Q: What does MACE-MPA-0 (machine-learned potential) give for Zn2TiSnO6 (space group C2/m, monoclinic)?
A: The polycrystalline shear modulus in the Voigt-Reuss-Hill approximation is 66.37 GPa and the Young's modulus E in the Hill approximation is 168.9 GPa.

Q: What does MACE-MPA-0 (machine-learned potential) give for Hf2Ta3Nb2C7 (space group I4mm)?
A: The polycrystalline shear modulus in the Voigt-Reuss-Hill approximation is 213.5 GPa, the Young's modulus E in the Hill approximation is 527.4 GPa, the single-crystal elastic constant C11 is 610.3 GPa, the single-crystal elastic constant C12 is 233.5 GPa, the single-crystal elastic constant C13 is 152.7 GPa and the single-crystal elastic constant C33 is 687.0 GPa.

As measured, SnO2 (P42/mnm) has a shear modulus of 101.8 GPa (single crystal, average of measured elastic constants), a Young's modulus of 263 GPa (298 K) and a Poisson's ratio of 0.291 (polycrystal, 293 K).
Task: estimate the MACE-MPA-0 (machine-learned potential) result for fluorite-type SnO2 (space group Fm-3m).
Answer: polycrystalline shear modulus in the Voigt-Reuss-Hill approximation 72.04 GPa, Young's modulus E in the Hill approximation 195.2 GPa, single-crystal elastic constant C11 534.6 GPa, single-crystal elastic constant C12 68.10 GPa, single-crystal elastic constant C44 23.49 GPa and Hill-averaged Poisson ratio 0.354

Task: estimate the GFN1-xTB (tight binding) result for Al3PAs2 (space group P3m1, trigonal).
Answer: polycrystalline shear modulus in the Voigt-Reuss-Hill approximation 31.05 GPa, Young's modulus E in the Hill approximation 80.90 GPa, single-crystal elastic constant C11 117.9 GPa, single-crystal elastic constant C12 47.86 GPa, single-crystal elastic constant C13 39.34 GPa and single-crystal elastic constant C33 125.9 GPa

Task: estimate the MACE-MPA-0 (machine-learned potential) result for TiSi2GeO8 (space group P-1).
Answer: polycrystalline shear modulus in the Voigt-Reuss-Hill approximation 157.2 GPa, Young's modulus E in the Hill approximation 387.2 GPa, Hill-averaged Poisson ratio 0.232, polycrystalline longitudinal sound velocity 9.820 km/s, polycrystalline transverse sound velocity 5.803 km/s and Debye temperature from elastic constants 919.1 K

Q: What does DFT-PBEsol give for ordered Ga0.5Al0.5P (space group P3m1, trigonal)?
A: The polycrystalline shear modulus in the Voigt-Reuss-Hill approximation is 47.80 GPa, the Young's modulus E in the Hill approximation is 120.9 GPa, the single-crystal elastic constant C11 is 155.8 GPa, the single-crystal elastic constant C12 is 57.01 GPa and the single-crystal elastic constant C13 is 40.99 GPa.

When unstrained HgS (cubic, F-43m) is measured, the C12 is 62.2 GPa and the C44 is 26.4 GPa. When unstrained HgS (β, F-43m) is measured, the C11 is 81.3 GPa (300 K).
Q: What does DFT-PBEsol give for β-HgS (space group F-43m) (on the lattice of CdS)?
A: The polycrystalline shear modulus in the Voigt-Reuss-Hill approximation is 12.90 GPa, the Young's modulus E in the Hill approximation is 36.53 GPa, the single-crystal elastic constant C11 is 81.43 GPa, the single-crystal elastic constant C12 is 68.52 GPa, the single-crystal elastic constant C44 is 20.43 GPa and the Hill-averaged Poisson ratio is 0.416.

Task: estimate the PET-OMat-S (machine-learned potential) result for ordered GaP0.5Sb0.5 (space group P-4m2, tetragonal).
Answer: polycrystalline shear modulus in the Voigt-Reuss-Hill approximation 36.05 GPa, Young's modulus E in the Hill approximation 88.98 GPa, single-crystal elastic constant C11 114.3 GPa, single-crystal elastic constant C12 17.32 GPa, single-crystal elastic constant C13 37.06 GPa and single-crystal elastic constant C33 90.55 GPa

Task: estimate the DFT (LDA) result for AlBNAs (space group P-6m2, hexagonal) (with the lattice vectors of AlBNP).
Answer: polycrystalline shear modulus in the Voigt-Reuss-Hill approximation 43.00 GPa, Young's modulus E in the Hill approximation 113.6 GPa, single-crystal elastic constant C11 490.9 GPa, single-crystal elastic constant C12 218.0 GPa and single-crystal elastic constant C13 14.43 GPa

Q: What does PET-OMat-S (machine-learned potential) give for Hf2CSi (space group R-3m, rhombohedral)?
A: The polycrystalline shear modulus in the Voigt-Reuss-Hill approximation is 67.67 GPa, the Young's modulus E in the Hill approximation is 177.9 GPa, the single-crystal elastic constant C11 is 268.6 GPa, the single-crystal elastic constant C12 is 107.4 GPa, the single-crystal elastic constant C13 is 107.2 GPa and the single-crystal elastic constant C33 is 258.8 GPa.

Q: What does SevenNet-0+D3(BJ) (machine-learned potential) give for La2LuTaO7 (space group Cmmm)?
A: The polycrystalline shear modulus in the Voigt-Reuss-Hill approximation is 68.01 GPa, the Young's modulus E in the Hill approximation is 175.4 GPa, the Hill-averaged Poisson ratio is 0.289, the polycrystalline longitudinal sound velocity is 5.422 km/s, the polycrystalline transverse sound velocity is 2.952 km/s and the Debye temperature from elastic constants is 402.7 K.

Task: estimate the DFT (LDA) result for HgCd2S2Se (space group P3m1, trigonal).
Answer: polycrystalline shear modulus in the Voigt-Reuss-Hill approximation 14.06 GPa, Young's modulus E in the Hill approximation 39.36 GPa, single-crystal elastic constant C11 90.34 GPa, single-crystal elastic constant C12 54.81 GPa, single-crystal elastic constant C13 50.50 GPa and single-crystal elastic constant C33 97.06 GPa

Q: What does PET-OMat-S (machine-learned potential) give for CoNi2RhAl4 (space group Imma, orthorhombic)?
A: The polycrystalline shear modulus in the Voigt-Reuss-Hill approximation is 55.77 GPa, the Young's modulus E in the Hill approximation is 150.4 GPa, the highest Γ-point phonon frequency of the simulation cell is 398.9 cm^-1 and the E − E(Pmmm ordering) is 10.35 meV/atom.

Task: estimate the EAM (force field) result for Fe7Pt (space group Cmmm, orthorhombic).
Answer: polycrystalline shear modulus in the Voigt-Reuss-Hill approximation 88.56 GPa, Young's modulus E in the Hill approximation 232.4 GPa, Hill-averaged Poisson ratio 0.312, polycrystalline longitudinal sound velocity 5.547 km/s, polycrystalline transverse sound velocity 2.899 km/s and Debye temperature from elastic constants 427.3 K

Q: What does PET-OMat-S+D3(BJ) (machine-learned potential) give for cubic Li2S?
A: The polycrystalline shear modulus in the Voigt-Reuss-Hill approximation is 36.42 GPa, the Young's modulus E in the Hill approximation is 86.75 GPa, the single-crystal elastic constant C11 is 92.36 GPa, the single-crystal elastic constant C12 is 24.00 GPa, the single-crystal elastic constant C44 is 37.99 GPa and the Hill-averaged Poisson ratio is 0.191.

Q: What does PET-OMat-S (machine-learned potential) give for CsPtGe3 (space group I4mm, tetragonal)?
A: The polycrystalline shear modulus in the Voigt-Reuss-Hill approximation is 20.53 GPa, the Young's modulus E in the Hill approximation is 50.07 GPa, the single-crystal elastic constant C11 is 81.52 GPa, the single-crystal elastic constant C12 is 39.60 GPa, the single-crystal elastic constant C13 is 23.79 GPa and the single-crystal elastic constant C33 is 20.20 GPa.